First-principles data

## cubic TlMnCl3
PBE+U results
calculated band gap: 4.13 eV

## BaCrSe3 (P21/c)
r2SCAN+rVV10 results
calculated band gap: 0.54 eV

## monoclinic HgAu2S2 (C2/c)
DFT-HSE06 results
calculated band gap: 1.37 eV

## hexagonal ordered Cs0.5Rb0.5ScI3 (P63/mmc)
r2SCAN+rVV10 results
calculated band gap: 0.13 eV

## Zn2AuGaTe4 (I-42m)
DFT-HSE06 results
calculated band gap: 1.33 eV

## MnP-type NiSi (Pnma)
DFT-r2SCAN results
calculated band gap: 0.00 eV
measured: band gap 0 eV (metallic, no gap)

## monoclinic PbGa2Br8 (C2/m)
DFT-HSE06 results
calculated band gap: 4.02 eV

## orthorhombic NaRhGeO4 (Pnma)
DFT-r2SCAN results
calculated band gap: 1.60 eV

## RbSnCl3 (R3m)
DFT-HSE06 results
calculated band gap: 5.12 eV

## monoclinic MgGeO2(OH)2 (P21/c)
DFT-r2SCAN results
calculated band gap: 4.01 eV

## tetragonal Li4SiO4 (I41/amd)
DFT-HSE06 results
calculated band gap: 6.62 eV

## monoclinic Ti2ON2 (C2/c)
DFT-HSE06 results
calculated band gap: 2.14 eV

## monoclinic HfB (C2/m)
DFT-PBE results
calculated band gap: 0.00 eV
measured: HfB (cubic, Fm-3m): band gap 0 eV (a metal, no gap)

## orthorhombic RbAuTeO6 (Imma)
DFT-HSE06 results
calculated band gap: 2.01 eV

## orthorhombic VPd2 (Immm), no spin
DFT-r2SCAN results
calculated band gap: 0.00 eV

## rhombohedral FeRhO3 (R-3)
r2SCAN+rVV10 results
calculated band gap: 0.94 eV

## hematite (Fe2O3)
r2SCAN+U results
calculated band gap: 2.44 eV
measured: band gap 2.0 eV (hematite (corundum type), literature experiment)

## orthorhombic TaI2Cl2 (Immm)
DD-r2SCANH with spin-orbit coupling results
calculated band gap: 2.49 eV

## tetragonal CsAg2Sb (I41/amd)
DFT-r2SCAN results
calculated band gap: 1.04 eV

## monoclinic LiGe2VO6 (P21/c)
r2SCAN+U results
calculated band gap: 1.75 eV

## monoclinic Hf2Ta2O9 (P2/c)
DFT-r2SCAN results
calculated band gap: 3.35 eV

## tetragonal KCuF4 (I4/mcm)
DFT-r2SCAN results
calculated band gap: 2.02 eV

## LuPt2B (P6222)
DFT-PBEsol results
calculated band gap: 0.00 eV

## orthorhombic NaGaH4 (C2221)
DFT-HSE06 results
calculated band gap: 5.81 eV

## CeCrOsO6 (P312)
r2SCANh results
calculated band gap: 1.88 eV

## NdTe2 (I4/mmm)
DFT-PBE results
remark: 4f levels left out
calculated band gap: 0.00 eV
measured: NdTe2 (P4/nmm): band gap 0.48 eV

## tetragonal MnGa4N5 (I-4)
DFT-PBE results
calculated band gap: 0.00 eV

## orthorhombic Lu2Hf2O7 (Ama2)
DFT-HSE06 results
calculated band gap: 5.29 eV

## PbIF (P4/nmm)
vdW-DF-cx results
calculated band gap: 1.73 eV

## hexagonal KTaSe3 (P63mc)
DFT-PBE results
calculated band gap: 0.00 eV

## monoclinic SiPS2 (P2/m)
r2SCAN+rVV10 results
calculated band gap: 1.50 eV

## GdTi3Te6 (C2/m)
r2SCAN+rVV10 results
calculated band gap: 0.09 eV